First-principles data

BaPt₂As₂ in P2₁/m, no. 11 (treated as non-magnetic) was studied in r2SCAN, where its formation energy equals -0.86 eV per atom.

Within r2SCAN, Cr₂CoH₅ in I4mm, no. 107 is found to have a volume of 7.2 Å³ per atom.

strontium azide (Sr(N₃)₂) in Fddd, no. 70 was studied in r2SCAN+rVV10, where its volume equals 14.6 Å³ per atom.

Within r2SCAN+U, MgV₂O₃ in P3̄m1, no. 164 is found to have a density of 4.91 g/cm³.

Within HSE06, NaPN₂ in Pna2₁, no. 33 is found to have a theoretical band gap of 6.00 eV.

Within r2SCANh, chalcopyrite zinc tin phosphide is found to have a magnetic moment of 0.00 μB per atom.

Gd₂MgPb₂ in P4/mbm, no. 127 was studied in r2SCAN, where its magnetic moment equals 0.00 μB per atom.

Na2ZnF4 in Pbam was studied in r2SCAN, where its density equals 3.73 g/cm³, its energy above competing phases equals -5 meV/atom and its cohesive energy equals 3.85 eV/atom.

Within r2SCAN+U, Li3FeMoO5 in P21 is found to have a formation energy of -2.05 eV per atom.

Within r2SCAN+U, LiMnGaF₇ in P1̄, no. 2 is found to have a formation energy of -2.91 eV per atom.

ReTeS in F4̄3m, no. 216 was studied in r2SCAN, where its electronic permittivity by r2SCAN equals 15.48.

VNi4Be in P4/nmm was studied in r2SCAN, where its density equals 8.04 g/cm³, its energy above competing phases equals 12 meV/atom, its cohesive energy equals 4.80 eV/atom and its states at Fermi level equals 0.49 per eV per atom.

Hf₃Zr₂Pb₂C₄ in R3̄m, no. 166 was studied in r2SCAN, where its magnetic moment equals 0.00 μB per atom.

Within r2SCAN+rVV10, BaPdTeO₅ in Imma, no. 74 is found to have a shear modulus of 47 GPa and a Young's modulus of 124 GPa.

KYbH₃ in Pnma, no. 62 was studied in PBE, where its magnetic moment equals 0.00 μB per atom.

Within r2SCAN, SrCrU2N5 in Immm is found to have a formation energy of -1.40 eV per atom.

CrVBO₇ in P1, no. 1 was studied in r2SCAN+U, where its density equals 2.31 g/cm³.

Within r2SCAN+rVV10, KBi₂Cl₇ in P1, no. 1 is found to have a magnetic moment of 0.00 μB per atom.

SrTa2O6 in P-31m was studied in r2SCAN, where its formation energy equals -3.27 eV per atom.

HfTaFe₃Co in R3m, no. 160 was studied in r2SCAN, where its theoretical band gap equals 0.00 eV.

V₂MoCl₇ in Cc, no. 9 was studied in r2SCAN+U+rVV10, where its formation energy equals -1.44 eV per atom.

Within r2SCAN+rVV10, Rb₃Te₂S in P6̄2m, no. 189 is found to have a magnetic moment of 0.00 μB per atom.

KCr₃O₂N₂ in R3̄m, no. 166 was studied in r2SCAN, where its volume equals 10.4 Å³ per atom.

FeO2 in P42/mnm was studied in r2SCAN+U, where its largest atomic moment equals 3.28 μB, its magnetisation equals 0.00 T and its lead of parallel spins over the best other order equals -101 meV per magnetic atom.

When ScPt3 (Pm-3m) is measured, the volume is 15.45 Å³/atom (diffraction) and the formation enthalpy is -380 kJ/mol. Cu3Au-type ScPt₃ (compare: mixture) was studied in LDA, where its volume in LDA equals 15.08 Å³ per atom and its formation energy in LDA equals -1.102 eV per atom.

La₂O₂Br in Cmcm, no. 63 was studied in r2SCAN+rVV10, where its volume equals 23.4 Å³ per atom.

Within rev-vdW-DF2, BiAsSe3 in R3m is found to have a volume of 25.9 Å³ per atom.

AgCuF4 in P21/c was studied in r2SCAN, where its density equals 5.59 g/cm³, its energy above competing phases equals 5 meV/atom and its cohesive energy equals 3.30 eV/atom.

Mn₃Ni₂PdAs₃ in Amm2, no. 38 was studied in r2SCAN, where its bulk modulus equals 120 GPa.

In the lab, CuS (Cmcm) shows a volume of 16.71 Å³/atom (8 K, diffraction). Within PBE, copper monosulfide (CuS) in P6₃/mmc, no. 194 is found to have a volume of 15.0 Å³ per atom.

caesium dichlorobromide (CsBrCl₂) in R3̄m, no. 166 was studied in HSE06, where its theoretical band gap equals 3.62 eV.

Within HSE06, RuP3 in C2/c is found to have a magnetic moment of 0.00 μB per atom.